First-principles data

With BLYP, we obtain for tungsten aluminum sulfide (W4AlS8) (F-43m) an electronic density of states near the Fermi level (within about 0.4 eV) of 0.521 states/eV per atom. Calculations on a sheet of Zr2HfSnTe8 (+1.6% biaxial strain in its plane) with DFT (LDA) yield an E_vac − EF of 5.54 eV. With DFT-PBE, we obtain for a sheet of tungsten molybdenum oxide (WMoO6) (under an in-plane biaxial strain of -2.4%) a strain energy per atom of 17.50 meV per atom and a mean in-plane 2D stress (positive = tensile) of -6.310 N/m. With DFT-PBE, we obtain for A15 Nb3Al (Pm-3n) an electronic density of states near the Fermi level (within about 0.2 eV) of 1.456 states/eV per atom. Measurements on Co (Fm-3m) find a bulk modulus of 182 GPa (300 K). With DFT-PBE, we obtain for beta-cobalt a bulk elastic modulus of 224 GPa. In experiments on EuO (Fm-3m), the saturation moment per atom is 3.45 μB. With hybrid DFT (HSE06), we obtain for rock-salt europium monoxide a net magnetization of 3.50 μB/atom. In the lab, InTe (P63/mmc) shows a band gap of 2.1 eV (film, 1 layer, scanning tunnelling spectroscopy). With DFT (LDA), we obtain for indium monotelluride (P6_3/mmc) (uniaxial strain ∥ [11-20]: +0.75%) (remark: doubtful: the gap is so narrow that the bands may be crossed or inverted) a calculated direct band gap of 0.081 eV. When TiFeO3 (ilmenite, R-3) is measured, the ordered moment is 4 μB (for Fe). With revTPSS, we obtain for lithium niobate-type TiFeO3 a maximum local spin moment of 3.637 μ_B. In the lab, Hf (P63/mmc) shows a volume of 22.38 Å³/atom (diffraction). Calculations on alpha-hafnium with DFT-PBEsol yield a volume per atom of 21.5 Å3/atom. With r²SCAN+rVV10, we obtain for InGa3Se3S (P3m1) (uniaxial strain ∥ [1-100]: +1.5%) a strain energy per atom of 1.480 meV per atom and a longitudinal stress in uniaxial tension (+) or compression (−) of 1.267 GPa. Experiment gives SiC (P63mc) a formation enthalpy of -65.2 kJ/mol (6H, 298 K). Calculations on moissanite-6H (silicon carbide) (relaxed from P63mc polymorph 2) with PBE+D3(BJ) (remark: doubtful: it includes the strain energy of another functional's geometry) yield a heat of formation of -0.30 eV atom⁻¹. When NbN (Fm-3m) is measured, the volume is 10.47 Å³/atom (diffraction). Calculations on NbN (Fm-3m) with CHGNet 0.3.0 (machine-learned potential) yield a volume per atom of 11.0 Å3/atom. Calculations on barium aluminum niobate (Fm-3m) with DFT-PBE yield a low-frequency dielectric constant of 32.9. Calculations on HgCdSSe (P3m1) with DFT-PBEsol yield a heat of formation of -0.37 eV atom⁻¹. Calculations on lithium iron arsenate (I-4) with PET-OMat-S (machine-learned potential) yield a C44 of 24.09 GPa. Calculations on W2Mo3N5 (P-6m2) (+1.6% biaxial strain in the (0001) plane) with DFT-PBEsol (remark: doubtful) yield an electronic density of states near the Fermi level (within about 0.2 eV) of 0.589 states/eV per atom and a strain energy per atom of 10.42 meV per atom. Calculations on lithium barium vanadium oxide (Li2BaV2O7) (Cmcm) with PBE+U yield a maximum local spin moment of 0.000 μ_B. As measured, TaN (P6/mmm) has a volume of 11.28 Å³/atom (diffraction). Calculations on zinc-blende tantalum nitride with SevenNet-l3i5 (machine-learned potential) yield a volume per atom of 13.5 Å3/atom. Calculations on silver metaphosphate (R3m) with GW (G0W0 from PBE) yield a calculated band-gap energy of 3.48 eV. With TPSS, we obtain for W3MoSe8 (Imm2) (-2.25% biaxial strain in the (010) plane) (remark: doubtful) a mh* (harmonic average over directions) of 1.033 m₀. Calculations on vanadium manganese phosphide (VMnP) (P4/nmm) (+1% equibiaxial strain in (110)) with DFT-PBE yield a net magnetization of 0.36 μB/atom. Calculations on the Mo-Fe-Al compound MoFe2Al (Fm-3m) with r²SCAN+rVV10 yield a volume per atom of 12.2 Å3/atom. Calculations on AlB3N4 (R3m) (under 3 GPa pressure) with GFN1-xTB (tight binding) yield a volume per atom of 7.1 Å3/atom. With DFT (r2SCAN), we obtain for indium(III) bromide (R-3c) an electron effective mass of 0.33 m₀. With DFT-PBEsol, we obtain for manganese ruthenium arsenide (MnRuAs) (P-62m) (-1.5% equibiaxial strain in (0001)) a perpendicular strain ε⊥ along the (0001) normal of 1.664 %. Experiment gives unstrained MgCl2 (R-3m) a band gap of 9.2 eV. Calculations on magnesium chloride (P4_2/mnm) (+2% equibiaxial strain in (001)) with GW (G0W0 from LDA) yield a calculated band-gap energy of 7.05 eV. Calculations on yttrium scandium aluminum nitride (Y2Sc2Al3N7) (R-3m) (+3.6% equibiaxial strain in (0001)) with DFT (LDA) yield a calculated band-gap energy of 0.32 eV. In experiments on unstrained AlSb (zincblende, F-43m), the smallest direct gap is 2.3 eV (295 K, critical point E0, electroreflectance). Calculations on aluminum antimonide (F-43m) (uniaxial strain ∥ [110]: -1.6%) with DFT-PBEsol yield a calculated direct band gap of 1.208 eV. Experimentally, CdTe (P63mc) has a band gap of 1.47 eV (film, UV-Vis absorption). With WC, we obtain for hexagonal cadmium telluride (under 0.5 GPa pressure) a calculated direct band gap of 0.790 eV. With MACE-MPA-0 (machine-learned potential), we obtain for rubidium gold copper oxide (Rb6AuCuO2) (P-6m2) (remark: without LO-TO splitting) a maximum zone-center phonon frequency (no LO-TO splitting) of 314 cm⁻¹. With SevenNet-l3i5 (machine-learned potential), we obtain for Hg5Se2Te3 (R3m) (+1% biaxial strain in the (001) plane) (remark: without LO-TO splitting) a maximum zone-center phonon frequency (no LO-TO splitting) of 149 cm⁻¹. With rev-vdW-DF2, we obtain for NbMoN2 (P-6) a calculated band-gap energy of 0.00 eV.